With PET-MAD-S 1.6 (machine-learned potential), we obtain for Pb₂SeTe [I4₁/amd] a volume of 32.5 Å³/atom. Calculations on Zr substituting for Hf (site 3 of 3) in Hf5TiN6 [P-6m2] (1 in 20) with SevenNet-0 (machine-learned potential) yield a substitution energy of 0.25 eV. With PBEsol+DMFT, we obtain for Ir substituting for Pt (site 1 of 2) in Co4Pt3Pd [P4/mmm] (16.7% Ir) a largest lasting moment of a d shell in the paramagnet of 1.558 μB and a largest instantaneous moment of a d shell of 1.883 μB. With HSE06, we obtain for a neutral Sn-on-Si antisite (next to 1 Ge and 3 Si) in Sn6GeSi3 [R3m] (30-atom cell, from the pure elements) (remark: doubtful: it includes the strain energy of another functional's geometry) a formation energy of -0.68 eV. With HSE06, we obtain for silicon-site arsenic in Ti₅Ge₂Si [Fmmm] (1 of 4 replaced) a density of states within about 0.4 eV of the Fermi level of 0.735 states/eV per atom. With HSEsol+SOC, we obtain for the (110) surface of MgRuGa [I4mm] (6.7 Å film) a work function of 4.20 eV. Calculations on 1T-SnS₂ with TPSSh yield a calculated widest gap near the Fermi level of 2.130 eV and a calculated gap between filled and empty levels of 2.130 eV. In the lab, it shows a band gap of 2.3 eV (hexagonal). Calculations on a Ti₈Ir₂Ga(110) slab [C2/m] (film thickness 12.3 Å) with PBEsol yield a work function of 3.52 eV. Calculations on Cd substituting for Cu in Ni3CuO [Pm-3m] (1 in 8) with WC yield a density of states within about 0.4 eV of the Fermi level of 1.100 states/eV per atom. With r2SCAN, we obtain for silver-site cadmium in Ag₂GeS₃ [Cmc2₁] (x_Cd = 8.33%) a calculated widest gap near the Fermi level of 0.707 eV and a calculated gap between filled and empty levels of 0.000 eV. When Ag2GeS3 (Cmc21) is measured, the optical gap is 2.04 eV (extrapolated as for an indirect gap, at an unstated temperature, by diffuse reflectance, on a polycrystalline sample). Calculations on niobium-site germanium in palmierite-type Ba₃Nb₂O₈ [R-3m] (1 of 4 replaced) with AM05 (remark: doubtful: it includes the strain energy of another functional's geometry) yield a substitution energy of 5.60 eV. Calculations on PtPd₆Au [P4/mmm] with PBEsol yield a density of states within about 0.4 eV of the Fermi level of 1.560 states/eV per atom. With SG4, we obtain for Ta₅Nb₅C₂N₃ [P3m1] a density of states within about 0.4 eV of the Fermi level of 0.380 states/eV per atom. With LDA, we obtain for RhZn₂Ga [P6₃/mmc] (remark: doubtful: it includes the strain energy of another functional's geometry) a formation energy of -0.33 eV/atom. With r2SCAN, we obtain for a Ti₂Co₇(001) slab [Fmmm] (film thickness 17.4 Å) (remark: doubtful) a work function of 4.58 eV. With PBEsol, we obtain for MgHgS₂ [Cm] a bulk modulus of 58 GPa. With r2SCAN+rVV10, we obtain for SnPtO4 [I41md] a formation energy of -1.29 eV/atom. With TM, we obtain for zinc-site gold (next to 2 Ag, 2 Ti and 8 Zn) in TiAgZn₆ [P4/mmm] (1 of 24 replaced) (remark: doubtful: it includes the strain energy of another functional's geometry) a substitution energy of -0.41 eV. With PET-MAD-S 1.6 (machine-learned potential), we obtain for Mg₄AgGa₅ [P4/mmm] a formation energy of -0.09 eV/atom. Calculations on a neutral C vacancy (5-fold site) in Hf6C5 [R-3m] (33-atom cell, C-rich) with HSE06 (remark: doubtful: it includes the strain energy of another functional's geometry) yield a formation energy of 0.30 eV. Calculations on a PtGeTe(001) slab [P2₁3] (film thickness 9.4 Å) with PBEsol yield a surface energy of 0.90 J/m2. With r2SCAN, we obtain for a (100) film of CaMgPt2Al (about 10 Å thick) a work function of 3.72 eV. With r2SCAN, we obtain for valentinite (Sb₂O₃) a formation energy of -1.47 eV/atom. Experimentally, it has a formation enthalpy of -708.6 kJ/mol (valentinite, 298.15 K). Calculations on a double perovskite MgLa₂PtO₆(010) slab (film thickness 5.6 Å) with HSE06 yield a calculated band gap of 1.89 eV.